| Crystal | Symmetry | Case | Functional | Volume per atom [Å³/atom] | measured |
|---|---|---|---|---|---|
| δ′-dititanium nitride | I4₁/amd, No. 141 | +0.75% (110) biaxial strain | GFN1-xTB (tight binding) | 12 | unstrained Ti2N (I41/amd): volume = 12.58 Å³/atom (diffraction) |
| Ta₃NbW₂Pt₂ | Pmm2, No. 25 | - | MACE-MPA-0 (machine-learned potential) | 17 | - |
| MnCr₆Al₆ | Immm, No. 71 | - | DFT (r2SCAN) | 14 | - |
| Ti₂Cr₂N₃ | I4/mmm, No. 139 | - | MACE-MPA-0 (machine-learned potential) | 10 | - |